{"formula": "CaO3V", "sg": "R-3c", "xc": "r2SCAN", "saturation magnetisation μ_0M_s [T]": 0.22, "spin polarisation at the Fermi level [%]": 100}
{"formula": "ZrO2", "case": "Sb migration by the interstitial mechanism, monoclinic, charge -1", "xc": "RPA+ on r2SCAN's orbitals", "remark": "this method missed its lab check", "activation energy for migration in the (1 0 0) plane [eV]": 1.74}
{"formula": "Ba2S4Ti", "sg": "Pnma", "case": "Nb at the Ti position (NbTi)", "xc": "r2SCAN+rVV10 with HSE06 band edges", "remark": "further charges may be stable", "unpaired-spin count for q = +1": 0.00, "unpaired-spin count for q = 0": 1}
{"formula": "orthorhombic lead monoxide", "case": "O vacancy (VO), optimal growth conditions for forming the defect", "xc": "r2SCAN+rVV10 with HSE06 band edges", "remark": "further charges may be stable", "formation energy (charge +2, Fermi level at VBM) [eV]": -2.73, "formation energy (charge +1, Fermi level at VBM) [eV]": -0.79, "formation energy (charge 0, Fermi level at VBM) [eV]": 1.08, "formation energy (charge -1, Fermi level at VBM) [eV]": 4.49, "formation energy (charge -2, Fermi level at VBM) [eV]": 7.24}
{"formula": "β-gallia", "sg": "C2/m", "case": "Ca at the Ga position neighboring F at the O position (CaGa–FO)", "xc": "PBE0", "(+1/0) donor level above the valence band [eV]": 0.84}
{"formula": "Bi2CaO5", "sg": "Cmcm", "case": "(023) surface, outermost layer O, subsurface O and O", "xc": "r2SCAN", "WF [eV]": 4.8}
{"formula": "strontium pyrotantalate (Sr2Ta2O7)", "sg": "Cmcm", "case": "(100) surface, outermost layer Sr2Ta2O7, subsurface Sr2Ta2O7, from the bulk band edges", "xc": "HSE06", "ionization energy [eV]": 6.2}
{"formula": "LaMnN2", "sg": "Pmmn", "case": "(100) surface, ending in LaMnN2 over LaMnN2", "xc": "r2SCAN", "surface energy γ [J/m2]": 1.5}
{"formula": "Gd2Si0.25Ge0.75O5", "sg": "P2_1/c", "case": "substitutionally disordered alloy", "xc": "r2SCAN", "mixing enthalpy [meV atom⁻¹]": 3.1, "alloy interaction parameter [eV per shared site]": 0.133, "spin magnetisation per atom [μB/atom]": 0.00, "D_calc [g/cm^3]": 7.02, "deviation from Vegard's law, (V − V_Vegard)/V_Vegard [%]": 0.1}
{"formula": "Al4As4CdSe", "sg": "R3m", "case": "As on the Se site (AsSe)", "xc": "r2SCAN with HSE06 band edges", "remark": "further charges may be stable", "acceptor ionization energy (0/−1) [eV]": 0.72, "(0/−1) acceptor level below the conduction band [eV]": 1.52}
{"formula": "Mg3N4SrTi", "sg": "I4_1/a", "case": "La at the Sr position (LaSr), optimal growth conditions for forming the defect", "xc": "r2SCAN with HSE06 band edges", "remark": "further charges may be stable", "defect formation enthalpy with the Fermi energy at midgap [eV]": -0.58}
{"formula": "Bi2Pd4Sb2Zr3", "sg": "I-42m", "case": "(101) surface, outermost layer Pd, subsurface ZrSb, from the bulk band edges", "xc": "r2SCAN", "conduction band minimum below the vacuum level [eV]": 3.7}
{"formula": "YCrO4", "sg": "I41/amd", "case": "(100) surface, ending in O over YCrO2", "xc": "r2SCAN", "WF [eV]": 5.1}
{"formula": "Ga0.25Al0.75N", "sg": "P6_3mc", "case": "substitutionally disordered alloy", "measured": "Al0.75Ga0.25N (alloy, wurtzite, P63mc): band gap 5.25 eV (film, 300 K, deep-UV photoluminescence)", "xc": "HSE06", "calculated bandgap [eV]": 4.9}
{"formula": "B2BaSe6", "sg": "Cmce", "case": "S at the Se position (SSe), Wyckoff position 8f (0, 0.1, 0.36), at the chemical potential limit most favorable to the defect", "xc": "r2SCAN with HSE06 band edges", "remark": "further charges may be stable", "formation energy (charge 0, Fermi level at VBM) [eV]": 0.11}
{"formula": "As2CuGa3Te2", "sg": "P-4m2", "case": "(001) surface, outermost layer half a plane of Cu, subsurface Te, from the bulk band edges", "xc": "HSE06", "conduction band minimum below the vacuum level [eV]": 3.9}
{"formula": "Al5As3S3", "sg": "Pmm2", "case": "Al vacancy (VAl), Wyckoff site 1a, x = 0, y = 0, z = 0", "xc": "r2SCAN with HSE06 band edges", "remark": "further charges may be stable", "(−2/−3) triple acceptor level above the valence band [eV]": 1.79, "(−2/−3) triple acceptor level below the conduction band [eV]": 0.52}
{"formula": "BaSrO2", "sg": "R-3m", "case": "interstitial H", "xc": "DD-RSH-CAM", "(+1/−1) transition level above the valence band [eV]": 4.29, "(+1/−1) transition level below the conduction band [eV]": 1.09}
{"formula": "Al18Mg3Mo2", "sg": "Fd-3m", "case": "(110) surface, outermost layer Mg2MoAl3 (out of Mg2MoAl4), subsurface 3 Al and, on the other side, outermost layer Al (out of Mg2MoAl4), subsurface 3 Al", "xc": "r2SCAN", "mean E_surf [J/m2]": 1.25, "average of the principal surface stresses (mean of both faces, tension positive) [N/m]": 1.7}
{"formula": "PdSe6Ta2", "sg": "C2/m", "case": "(20-1) surface, outermost layer Se, subsurface 2 Se", "xc": "r2SCAN+rVV10", "Se surface-atom displacement along the outward normal, referenced to the slab center [Å]": 0.02}
{"formula": "SrSnSi3O9", "sg": "P-6c2", "case": "Si vacancy, in the growth that favours it most", "xc": "r2SCAN with HSE06 band edges", "formation energy (charge +2, Fermi level at VBM) [eV]": 3.54, "formation energy (charge +1, Fermi level at VBM) [eV]": 4.82, "formation energy (charge 0, Fermi level at VBM) [eV]": 6.44, "formation energy (charge -1, Fermi level at VBM) [eV]": 9.11, "formation energy (charge -2, Fermi level at VBM) [eV]": 12.23, "formation energy (charge -3, Fermi level at VBM) [eV]": 16.58}
{"formula": "CaLaMg", "sg": "P4/nmm", "case": "(101) surface, outermost layer half a plane of Mg, subsurface CaLa", "xc": "r2SCAN", "Mg surface-atom displacement along the outward normal, referenced to the slab center [Å]": -0.10}
{"formula": "LaRu3Si2", "sg": "P6/mmm", "case": "neutral Si vacancy, Si-rich", "xc": "r2SCAN", "formation energy before geometry optimization [eV]": 3.91, "change in total magnetization [μB]": 0.0}
{"formula": "In2Mg2Se5", "sg": "P-3m1", "case": "In on the Se site (InSe), crystallographic site 2d, x/a = 1/3, y/b = 2/3, z/c = 0.4", "xc": "r2SCAN+rVV10 with HSE06 band edges", "remark": "further charges may be stable", "(+1/0) donor level above the valence band [eV]": 0.92, "donor ionization energy (+1/0) [eV]": 0.53, "acceptor ionization energy (0/−1) [eV]": 1.00, "(0/−1) acceptor level below the conduction band [eV]": 0.44}